CeFeSi-type TbTiGe: theory against experiment

### Volume
| source | value | notes |
|---|---|---|
| DFT (r2SCAN) | 21.16 Å³/atom | calculated |
| DFT-PBE | 21.3 Å³/atom | calculated |
| measured | 20.76 Å³/atom | diffraction |